Calculated properties

Compound  Symmetry  Case  experimental value  Method  Remark  Result
C2 Ta1 V1  Pmmn  -  -  TM  -  density of states within about 0.2 eV of the Fermi level 0.448 states/eV per atom
Lu2 S2 Te1  Immm  -  -  r2SCAN  -  volume 28.2 Å³ per atom
CuAu-ordered CuInS2  P-4m2  +1% biaxial strain in the (001) plane  unstrained CuInS2 (I-42d): volume = 21.22 Å³/atom (diffraction)  WC  -  volume 20.9 Å³ per atom
CuBiW2O8  P1  -0.5% biaxial strain in the (001) plane  -  r2SCAN  without LO-TO splitting  highest zone-center phonon frequency 892 cm⁻¹
InSn  Pm-3m  -  InSn (phase not stated): band gap = 0 eV (a metal, no gap)  r2SCAN+SOC  -  theoretical band gap 0.00 eV
ordered Sr₀.₅Ca₀.₅Cd  Amm2  -  -  r2SCAN  -  theoretical band gap 0.00 eV
Ir2 Mg1 Ta1  Pmmm  -  -  r2SCAN  -  density of states within about 0.2 eV of the Fermi level 0.437 states/eV per atom; mean Fermi velocity 5.571 10⁵ m/s; shear modulus (Hill average) 100.3 GPa; Young's modulus (Hill average) 258.3 GPa; Poisson's ratio (Hill average) 0.288; longitudinal speed of sound in a polycrystal 4.617 km/s
As5 Ga7 P2  R3m  -  -  PBEsol  -  mean electron effective mass 0.05 electron masses
Cl3 F1 Rb1 Sb1  P1  -  -  SCAN0  -  theoretical smallest direct gap 5.334 eV
Si1 Ta1 Ti1  I4/mmm  -  -  r2SCAN  -  resistivity times mean free path, ρλ (along c) 24.13 10⁻¹⁶ Ω m²
Al1 Hg1 Ir1 Ti1  F4̄3m  -  -  r2SCAN  -  density of states within about 0.2 eV of the Fermi level 0.473 states/eV per atom; mean Fermi velocity 2.613 10⁵ m/s
1T-PdSe2  P-3m1  -  PdSe2 (Pbca): volume = 21.20 Å³/atom (diffraction)  LDA  -  volume 18.9 Å³ per atom
Sc4CSeS2  P2/m  -  -  LAK  doubtful: it includes the strain energy of another functional's geometry  formation energy -1.65 eV per atom
Ni1 Pt2 W1  I4̄m2  fixed TaPt₂Ni cell  -  HSE06  -  theoretical band gap 0.00 eV
YSeF  P-6m2  -  -  DD-RSH-CAM  -  theoretical band gap 2.65 eV
Ag2 Ge1 In1 Sr1  Imm2  -  -  PET-OMat-S (machine-learned potential)  -  formation energy -0.33 eV per atom